Computed values

Formula  Space group  Case  experimental value  Theory  Remark  Volume [Å³/atom]
C30H12O4  P-1, #2  at 4 GPa  C30H12O4 (P-1) at ambient pressure: volume = 9.88 Å³/atom (298 K, diffraction)  r²SCAN+D3(BJ)  -  8.1
rubidium niobium oxide Rb3NbO4  I-42m, #121  +4.5% biaxial strain in the (100) plane  -  vdW-DF-C09  -  24.4
intermetallic Mg3Pd4Cd2  P-3m1, #164  -  -  HSEsol  -  16.4
Sn2Mg2SeTe3  R-3m  -  -  DFT (r2SCAN)  -  28.0
Co1 Ge2 Ni3 Si2  Pm, #6  -  -  DFT (r2SCAN)  -  12.5
K4Cu2PSb  Amm2  -  -  hybrid DFT (HSE06)  -  30.0
intermetallic TaMn2In  P4/mmm, #123  -  -  DFT (r2SCAN)  doubtful  16.8
scandium digermanide  Cmcm, #63  -0.8% biaxial strain in the (001) plane  -  HISS  -  17.9
Rb2Ga2As2O  C2/m  -  -  MACE-MPA-0 (machine-learned potential)  -  25.3
cesium hexaiodostannate(IV) double perovskite  -  -  volume = 43.67 Å³/atom (293 K, diffraction)  DFT (r2SCAN)  -  46.1
sodium indium gallium nitride Na3In3Ga2N6  P-6, #174  -  -  SevenNet-l3i5 (machine-learned potential)  -  15.0
strontium scandium gold oxide Sr2ScAuO6  Fm-3m, #225  at 9 GPa  -  SevenNet-l3i5 (machine-learned potential)  -  12.7